With r2SCAN, we obtain for Sr2ZnScAsO3 (space group P4/nmm, no. 129) a magnetic moment of 0.0 μB/atom. With SCAN, we obtain for Zn9In(CN2)10 (space group P1, no. 1) a magnetic moment of 0.0 μB/atom. With r2SCAN, we obtain for the sodium tantalum nitride Na8Ta9N18 (space group C2/m, no. 12) a bulk modulus B of 125 GPa. Calculations on BaLaInHfO6 (space group Pc, no. 7) with r2SCAN yield a mass density of 7.72 g/cm3, an E_compound − E_competing phases of 30 meV atom⁻¹ and a cohesive energy of 6.37 eV/atom. With r2SCAN, we obtain for Ba3Y2Si3O12 (space group Ia-3d, no. 230) a volume of 14 Å^3/atom. Calculations on Rb6Al3H4F11 (space group Pmmm, no. 47) with r2SCAN yield a mass density of 3.10 g/cm3, an E_compound − E_competing phases of 17 meV atom⁻¹ and a cohesive energy of 4.08 eV/atom. Calculations on the lithium zirconium nitride LiZr2N3 (space group Immm, no. 71) with DD-r²SCANH with spin-orbit coupling yield a DD-r²SCANH direct–fundamental gap difference E_g,dir − E_g of 0.12 eV. With r2SCAN, we obtain for L12 Pd3Ag a shear modulus of 49 GPa and a tensile modulus of 133 GPa. With r2SCAN, we obtain for the (1 1 1) facet of copper palladium molybdenum telluride Cu2PdMoTe4 (space group P-42m, no. 111) (remark: may be polar) a surface formation energy of 0.6 J/m^2. Calculations on PbMg7Ga8Se12S8 (space group P3m1, no. 156) with HSE06+D3 yield a theoretical E_g^SOC of 0.78 eV, a mass density of 4.54 g/cm3 and an E_compound − E_competing phases of 42 meV atom⁻¹. With r2SCAN, we obtain for Li16Zn8Al16Se37S2(0 1 0) surface (space group P1, no. 1) a surface formation energy of 0.5 J/m^2. Calculations on Mg13InTe7Se7 (space group R3, no. 146) (temperature: 300, carriers: electrons, doping: 19) with r2SCAN yield an effective POP energy of 30 meV and a P-wave modulus M as provided to AMSET of 57 GPa. With PBEsol, we obtain for the (210) surface of LiRuAl2 (space group Fm-3m) a surface formation energy of 1.8 J/m^2. Calculations on the potassium indium iridium oxide K15In7Ir8O30 (space group C2/m, no. 12) with HSE06 yield a theoretical direct gap E_g^dir of 2.74 eV and a theoretical E_g^SOC of 2.58 eV. With r2SCAN, we obtain for the cerium oxide Ce3O (space group P6322, no. 182) a bulk modulus B of 39 GPa. With r2SCAN, we obtain for the potassium tungsten nitride K2W7N12 (space group P-31m, no. 162) a mass density of 9.87 g/cm3, an E_compound − E_competing phases of 114 meV atom⁻¹, a cohesive energy of 5.94 eV/atom and a DOS at the Fermi level of 0.25 per eV per atom. Calculations on the zinc indium oxide Zn29In2O32 (space group Amm2, no. 38) with HSE06 yield a theoretical band gap of 1.9 eV. With PBEsol ΔSCF, scaled to measurement, we obtain for LaMgAlSiN4 (space group I-4, no. 82) a predicted lowest Ce³⁺ 4f → 5d excitation energy of 2.53 eV. With r²SCAN+rVV10, we obtain for Cd3Sn2TeI6Br2 (space group P-3m1) a bulk modulus B of 20 GPa. With r2SCAN, we obtain for the lutetium platinum germanide Lu2PtGe6 (space group Cmce, no. 64) a theoretical band gap of 0.0 eV. Calculations on Dy4O5S (space group P-3m1) with r2SCAN yield a shear modulus of 62 GPa and a tensile modulus of 164 GPa. With r2SCAN, we obtain for the (0001) surface of WPt3 (space group R-3m) an electron work function of 5.7 eV. With r²SCAN+rVV10, we obtain for the indium telluride InTe (space group Fm-3m, no. 225) a magnetic moment of 0.0 μB/atom. Calculations on AgMnAsO4 (space group Pnma, no. 62) with r²SCAN+U+rVV10 yield a theoretical direct gap E_g^dir of 1.52 eV and a theoretical E_g^SOC of 1.44 eV. With r2SCAN, we obtain for the (1 1 1) facet of Ta-W-Mo compound Ta3W5Mo4 (space group C2/m, no. 12) a surface formation energy of 3.6 J/m^2. With r²SCAN+rVV10, we obtain for the Ba-Nb-Bi compound BaNbBi (space group I4/mmm, no. 139) a shear modulus of 15 GPa and a tensile modulus of 38 GPa. Calculations on Ni2RuWRe2O11F (space group P-1, no. 2) with r2SCAN yield a largest local moment of 1.61 Bohr magnetons, a spontaneous magnetization of 0.00 T and a min(E_non-FM) − E_FM of -17.3 meV per magnetic atom. With r2SCAN, we obtain for the manganese cobalt antimonide Mn2Co3Sb4 (space group P42/m, no. 84) a volume of 19 Å^3/atom. Calculations on Co2SbAs (space group P-6m2) with r²SCAN+rVV10 yield a shear modulus of 76 GPa and a tensile modulus of 196 GPa. Calculations on the Sc-Tc compound ScTc (space group Pm-3m, no. 221) with r2SCAN (remark: the magnetic order is undecided) yield a magnetic moment of 0.0 μB/atom. With r2SCAN, we obtain for a H_i center in lanthanum iron cobalt silicide LaFe4Co5Si4 (space group I4/mcm, no. 140) a binding energy for single-H insertion of 0.54 eV, a change in cell volume induced by one extra hydrogen atom of 2.4 Å³, a net cell magnetic moment change ΔM for one added H atom of 0.19 Bohr magnetons and a total moment difference M_tot(host) − M_tot(host + one H atom) of -0.19 Bohr magnetons. With r2SCAN, we obtain for Sc2MoC2Cl (space group P-3m1, no. 164) a ΔH_f of -1.0 eV/atom.